Calculated properties

* Mo4CrMn3 [P4/mmm]: BEEF-vdW (remark: doubtful) computed energy gap 0.00 eV
* Sc4InY2Sb7 [#166], at 4.5 GPa: PBEsol density of states within about 0.4 eV of the Fermi energy 0.320 states/eV per atom
* In6GaAs7 [R3]: HISS mean atomic volume 27.0 Å³/atom
* PtIn4 [#229]: optB88-vdW minimum optical phonon frequency ω_min at the Γ point (imaginary modes negative) -25.27 cm^-1
* Al8PAs3Sb4 [#5], +1.5% [010] uniaxial strain, lateral dimensions fixed: PBEsol electron effective mass 0.33 m₀
* U2NiCdSn2 [P-6m2]: r2SCAN density of states within about 0.2 eV of the Fermi energy 0.892 states/eV per atom, spin polarisation in the vicinity of the Fermi level 39.73 %, max. atomic spin moment ms 2.832 Bohr magnetons
* hexagonal delafossite ScCuO2: r2SCAN mean atomic volume 12.8 Å³/atom [expt.: volume 12.74 Å³/atom (290 K, diffraction)]
* In2Al2P3Sb [#160], -3% biaxial (11-20) strain at constant perpendicular cell length: PBEsol density of states within about 0.2 eV of the Fermi energy 0.106 states/eV per atom, strain energy per atom 22.41 meV atom⁻¹, average in-plane stress (tensile positive) -5.046 GPa
* B6PBi3Sb2 [#156]: PET-OMat-S (machine-learned potential) C44 59.33 GPa, ν_VRH 0.207, longitudinal wave speed cL in a polycrystal 5.021 km s⁻¹, transverse elastic wave velocity in the polycrystal 3.050 km s⁻¹, Debye temperature ΘD from the average sound velocity 379.0 K
* ZnSiSbAs [I212121]: r2SCAN isotropic shear modulus μ (Hill approximation) 40.79 GPa, E_VRH 101.3 GPa, ν_VRH 0.242, longitudinal wave speed cL in a polycrystal 4.918 km s⁻¹, transverse elastic wave velocity in the polycrystal 2.868 km s⁻¹
* Mo2ReS4Se2 [#156]: optB88-vdW (remark: doubtful: it includes the strain energy of another functional's geometry) E_f -0.75 eV per atom
* Sb4Se3 [R-3m]: HSE06+D3(BJ) density of states within about 0.4 eV of the Fermi energy 0.075 states/eV per atom
* cubic perovskite PbMoO3 [Pm-3m]: r2SCAN density of states within about 0.4 eV of the Fermi energy 0.424 states/eV per atom
* Na2IrBr5 [#123]: MACE-MPA-0 (machine-learned potential) E_f -0.92 eV per atom
* Sr2CuPd3P4 [#115], -1.5% biaxial strain parallel to (001): PBEsol+DMFT long-time d-shell moment in the paramagnet (maximum over sites) 0.021 Bohr magnetons, highest instantaneous on-site magnetic moment of the d electrons 0.791 Bohr magnetons, quasiparticle mass renormalisation 1.016
* C8H4N2S2 [#14], at 4 GPa: SG4 computed energy gap 2.52 eV